| Compound | Symmetry | System | Method | Remark | Result | experimental value |
|---|---|---|---|---|---|---|
| B2 RhGa | - | - | BEEF-vdW, with its ensemble's spread | - | formation enthalpy -0.66 eV/atom | formation enthalpy -146 kJ/mol (give or take 0.024, by direct synthesis calorimetry) |
| LaSbS<sub>2</sub>Br<sub>2</sub> | P2<sub>1</sub>/c | using the r2SCAN-rVV10 relaxed structure | r2SCAN0 | - | calculated E<sub>g</sub> 3.88 eV | - |
| CsNbB<sub>2</sub>O<sub>6</sub> | Pmn2<sub>1</sub> | at the r2SCAN geometry | HSE06 with spin-orbit coupling | - | calculated minimum direct band gap 5.08 eV | - |
| BaCuTeF | P4/nmm | - | BEEF-vdW | - | mean atomic volume 24.1 Å^3/atom | - |
| α-titanium aluminum carbide 312 | - | - | optB88-vdW | - | elastic tensor component C<sub>33</sub> 292 GPa; elastic tensor component C<sub>44</sub> 117 GPa; elastic tensor component C<sub>66</sub> 138 GPa | - |
| HoN | Fm-3m | - | LAK | 4f levels left out | calculated minimum direct band gap 1.10 eV | HoN (Fm-3m): smallest direct gap 1.48 eV (film, optical spectroscopy) |
| Na<sub>6</sub>Si<sub>3</sub>OS<sub>8</sub> | P2<sub>1</sub>/c | - | vdW-DF-cx | - | lattice parameter a 6.802 Å; unit-cell edge length b 14.392 Å; c-axis lattice parameter 17.459 Å; crystallographic angle β 112.76 degrees | - |
| γ-indium monoselenide | - | - | r2SCANh | - | lattice parameter a 4.035 Å; c-axis lattice parameter 26.033 Å | a = 4.015 Å (rhombohedral) |